Calculated properties

Crystal, Symmetry, Functional, Remark, Result, experiment
Sr(IO3)2, P2_1, DFT-PBE, -, magnetic moment per atom 0.00 μ_B/atom, -
Ba2Eu2Sb2O, I4/mmm, r²SCAN+rVV10, the magnetic order is undecided, largest site-resolved magnetic moment 6.67 μ_B; J_s 0.74 T; absolute value of the spin polarization at E_F 69 %; energy change from FM to the most stable non-FM ordering 0.0 meV per magnetic atom, -
Ba2FeNbO6, Fm-3m, r²SCAN+U, -, ρ 6.44 g/cm^3; decomposition energy (negative if stable) -46 meV/atom, -
Mg2Si, Cmmm, DFT-PBE, -, atomic volume 19.0 Å^3/atom, Mg2Si (Fm-3m): volume = 21.22 Å³/atom (diffraction)
CsLuMo2O8, P-3m1, DFT-r2SCAN, -, ρ 4.16 g/cm^3; decomposition energy (negative if stable) 8 meV/atom; cohesive energy 5.87 eV atom⁻¹, -
PbS2O7, C2/c, DFT-PBE, -, calculated minimum direct energy gap 4.44 eV, -
Na2B4O6(C2O4), Pm, DFT-r2SCAN, -, calculated energy gap 3.99 eV, -
Be3Ti2N4, P6_3/mmc, DFT-r2SCAN, -, formation enthalpy -1.48 eV atom⁻¹, -
LiNb2Te4, P-3m1, r²SCAN+D4, -, atomic volume 25.0 Å^3/atom, -
CsPaF6, P-31c, DFT-r2SCAN, -, atomic volume 24.6 Å^3/atom, -
MnAsO4, C2/c, r²SCAN+U, -, magnetic moment per atom 0.67 μ_B/atom, -
Y2Au5In, R-3m, DFT-r2SCAN, -, formation enthalpy -0.74 eV atom⁻¹, -
MgMo2O7, R-3, DFT-r2SCAN, -, magnetic moment per atom 0.00 μ_B/atom, -
La2GdAs2, P-3m1, DFT-r2SCAN, -, formation enthalpy -1.36 eV atom⁻¹, -
KCuMoS4, C2, DFT-r2SCAN, -, ρ 3.09 g/cm^3; cohesive energy 4.01 eV atom⁻¹, -
CoMnFeO4, Pnma, r²SCAN+U, -, magnetic moment per atom 0.86 μ_B/atom, -